La2PdZn (P4/mmm) by BLYP => atomic volume 27.1 A^3/atom
TiTaWCo9 (P4mm) by EAM (force field) => Hill-averaged shear modulus GH 56.07 GPa, Hill-averaged Young's modulus 153.0 GPa, elastic stiffness coefficient c11 211.7 GPa, elastic stiffness coefficient c12 173.1 GPa, elastic stiffness coefficient c13 174.8 GPa, elastic stiffness coefficient c33 221.1 GPa
β-GaN, +0.75% uniaxial strain parallel to [001] by r²SCAN+D3(BJ) => atomic volume 11.6 A^3/atom; vs experimental value: unstrained GaN (P63mc): volume = 11.52 Å³/atom (diffraction)
Sc6Fe16Ge7 (Fm-3m) by DFT (PBE) => atomic volume 13.7 A^3/atom
NiO, nanosheet by PET-OMat-S (machine-learned potential) => frequency of the lowest Γ-point optical mode (negative values denote imaginary frequencies) 263.8 1/cm
CuBeAs (P6_3/mmc) by DFT (PBEsol) (remark: doubtful; without LO-TO splitting) => highest optical phonon frequency at Γ 694 1/cm
ZrTiN2 (P4/mmm) by DFT (PBE) (remark: without LO-TO splitting) => highest optical phonon frequency at Γ 550 1/cm
Zr2VWSe8, nanosheet, biaxial in-plane strain ε = +3.6% by MACE-MPA-0 (machine-learned potential) (remark: not the ground state) => energy relative to the unstrained structure 19.40 meV atom⁻¹, average in-plane stress (tensile positive) 2.057 N/m
TiWTa2 (C2/m), C2/m site ordering, fraction of unlike pairs = 67% by DFT (PBE) => D(E) averaged from about 0.4 eV below to about 0.4 eV above EF 1.287 states/eV per atom, total energy minus that of the C2/m configuration in which 44% of pairs are unlike -8.672 meV atom⁻¹
ZrN (Fm-3m), external pressure of 9 GPa by PET-OMAD-S (machine-learned potential) => bulk elastic modulus 280 GPa; vs experimental value: ZrN (cubic rocksalt, Fm-3m) at ambient pressure: bulk modulus = 249 GPa
GeSiO4 (Cc), -1% biaxial strain in the (100) plane by BLYP => calculated bandgap 4.70 eV
Pb5S2SeTe2 (R3m) by DFT (LDA) (remark: doubtful: the gap is so narrow that the bands may be inverted) => electron effective mass m* 0.48 m_0